According to WC, cubic TaTiMn₄ (F-43m, #216) has a calculated band gap E_g of 0.00 eV. At the PBEsol level, tetragonal LaMgGa₂Al (I-4m2, #119) shows a calculated band gap E_g of 0.00 eV. According to HSE06, hexagonal Ti₂S (P6₃/mmc, #194) (on the lattice of Hf2S) has a calculated band gap E_g of 0.00 eV. In the lab, unstrained Ti2S (Pnnm) shows a band gap of 0 eV (metallic, no gap). According to HSE06, A15 V₃Ge (-0.5% uniaxial strain along [001]) has a calculated band gap E_g of 0.00 eV. As measured, unstrained V3Ge (Pm-3n) has a band gap of 0 eV (a metal, no gap). According to HSE06, cubic barium stannate (Pm-3m, #221) has a calculated band gap E_g of 2.61 eV. In experiments on it, the band gap is 3.17 eV (cubic perovskite, single crystal, 5 K, optical absorption). According to DD-PBE0, monoclinic BSH (P2₁/m, #11) has a calculated band gap E_g of 5.23 eV. According to r2SCAN, CsCl-type nickel monoaluminide (-2% uniaxial strain along [110]) has a calculated band gap E_g of 0.00 eV. In experiments on unstrained NiAl (CsCl structure, Pm-3m), the band gap is 0 eV (metallic, no gap). According to DD-PBE0, rhombohedral Ag₃TaSSe₃ (R3m, #160) has a calculated band gap E_g of 2.85 eV. According to LDA, BaGa4Al3 (P4/mmm) has a calculated band gap E_g of 0.00 eV. At the HSE06 level, cubic NbPt₂ (Fd-3m, #227) (on the lattice of NbCo2) shows a calculated band gap E_g of 0.00 eV. At the mBEEF level, SrCa2Te2Se (C2/m) shows a calculated band gap E_g of 2.35 eV. At the HSE06 level, trigonal Ge₃S₂Se₂Te₂ (P3m1, #156) (on the lattice of Sn3S2Se2Te2) shows a calculated band gap E_g of 0.00 eV. According to HSE06, NiCo5 (P2/m) has a calculated band gap E_g of 0.00 eV. According to r2SCAN, Lu2C3N6 (R-3c) has a calculated band gap E_g of 4.51 eV. According to HSE12, tetragonal LaNi₂Ge₂ (I4/mmm, #139) has a calculated band gap E_g of 0.00 eV. In the lab, it shows a band gap of 0 eV (a metal, no gap). According to mTASK, hexagonal Sr₃BPO₃ (P6₃/mmc, #194) has a calculated band gap E_g of 4.20 eV. According to LC-ωPBE, CaMgS2 (P4/mmm) (+2.4% biaxial strain in the (001) plane) has a calculated band gap E_g of 8.06 eV. At the r2SCAN50 level, monoclinic SrTa₂S₅O (Cm, #8) (-1% uniaxial strain along [001]) shows a calculated band gap E_g of 4.49 eV. At the HSE06 level, monoclinic Sc₂InAlN₄ (P2/m, #10) (+3.6% uniaxial strain along [100]) shows a calculated band gap E_g of 2.47 eV. According to HSEsol, CrAl (Pm-3m) (remark: not the ground state) has a calculated band gap E_g of 0.00 eV. At the mBEEF level, CdSnTe2 (R-3m) (on the lattice of MgSnTe2) shows a calculated band gap E_g of 0.00 eV. At the TPSSh level, rutile germanium dioxide (P4₂/mnm, #136) (-0.75% biaxial strain in the (110) plane) shows a calculated band gap E_g of 3.23 eV. Experiment gives unstrained GeO2 (rutile, P42/mnm) a band gap of 4.68 eV (10 K, optical absorption). At the r2SCAN+SOC level, orthorhombic TiV₆Ga (Amm2, #38) shows a calculated band gap E_g of 0.00 eV. At the DD-PBE0 level, triclinic In₂AlGaB₂P₆ (P1, #1) shows a calculated band gap E_g of 1.10 eV. At the PBEsol level, wolframite-type gallium tantalate (-1% uniaxial strain along [100]) shows a calculated band gap E_g of 3.49 eV. As measured, unstrained GaTaO4 (P2/c) has a band gap of 4.61 eV (powder, diffuse reflectance). According to DSH, rhombohedral Ca₂Y₄SO₇ (R3m, #160) (on the lattice of Ca2In4SO7) has a calculated band gap E_g of 5.84 eV. According to HSE06, ZrS (Cmcm) has a calculated band gap E_g of 0.00 eV. Measurements on ZrS (NaCl type, Fm-3m) find a band gap of 0 eV (a metal, no gap). According to HSE06, monoclinic ZrVO₄ (Pc, #7) has a calculated band gap E_g of 2.53 eV. At the HSE12 level, trigonal TiZrTaSe₆ (P3m1, #156) (+1.5% biaxial strain in the (0001) plane, other dimensions held) shows a calculated band gap E_g of 0.00 eV. According to HSE06, cubic cadmium oxide (F-43m, #216) (at 9 GPa) has a calculated band gap E_g of 1.01 eV. As measured, CdO (Fm-3m) at ambient pressure has an optical gap of 2.5 eV (direct). According to r2SCAN, cubic Cs₂NaSbBr₆ (Fm-3m, #225) has a calculated band gap E_g of 2.79 eV. According to HISS, As2O3 (P31c) (at 10 GPa) has a calculated band gap E_g of 4.03 eV. When As2O3 (phase not stated) at ambient pressure is measured, the band gap is 4.0 eV (approximate value).